Simulation summary

Within vdW-DF2, Ag$_{2}$Cu$_{5}$ (R$\bar{3}$m) is found to have a calculated band gap of 0.00 eV.
Ir4PdNiSi4 (C2/m) was studied in HSE06, where its calculated band gap equals 0.00 eV.
Within r2SCAN+rVV10, Y$_{3}$Sc$_{3}$RhPb$_{2}$ (P$\bar{6}$2m) is found to have a calculated band gap of 0.00 eV.
Ru2Co3Ni5Ag6 (P1) was studied in BEEF-vdW, where its calculated band gap equals 0.00 eV.
The (11$\bar{2}$0) facet of KMg$_{2}$Cd$_{2}$As$_{3}$ (R$\bar{3}$m) (8.8 Å thin film) was studied in HISS, where its calculated band gap equals 1.82 eV.
Within HSE06, the (110) surface of TaNb3Ru4 (P4/mmm) (4.3 Å film) is found to have a calculated band gap of 0.00 eV.
In experiments on Nb2Pt (P42/mnm), the band gap is 0 eV (a metal, no gap). Nb2Pt (P4/nmm) was studied in HISS, where its calculated band gap equals 0.00 eV.
Within PBEsol+SOC, Zr$_{2}$MnCu (P4/mmm) is found to have a calculated band gap of 0.00 eV.
Within PBEsol, the (010) surface of Y3Co2Sn3 (C2/m) (6.5 Å film) is found to have a calculated band gap of 0.00 eV.
Measurements on Cd5ZnO6 (alloy, Fm-3m) find a band gap of 1.09 eV (film, ARPES). Within PBEsol, Cd$_{5}$ZnO$_{6}$ (C2/m) is found to have a calculated band gap of 0.00 eV.
Within LDA, CsHS2O7 (P-1) is found to have a calculated band gap of 5.33 eV.
A 2D sheet of ZrTeS$_{4}$ (P2/m) (4 ML) was studied in HISS+SOC, where its calculated band gap equals 1.68 eV.
Within r2SCAN, the (10$\bar{1}$0) facet of ZrNiGe (P6$_{3}$mc) (3.5 Å thin film) is found to have a calculated band gap of 0.00 eV.
Within HSEsol, the (010) facet of Cu$_{2}$SiSeTe$_{2}$ (Cmc2$_{1}$) (3.5 Å thin film) is found to have a calculated band gap of 2.00 eV.
Measurements on bulk Zr2Si (tetragonal, I4/mcm) find a band gap of 0 eV (metallic, no gap). Within AM05, the (10$\bar{1}$0) facet of Zr$_{2}$Si (P$\bar{6}$2m) (6.3 Å thin film) is found to have a calculated band gap of 0.00 eV.
The (010) facet of Pd$_{4}$Ni$_{2}$Ge$_{2}$Si (Amm2) (16.3 Å thin film) was studied in HISS, where its calculated band gap equals 0.00 eV.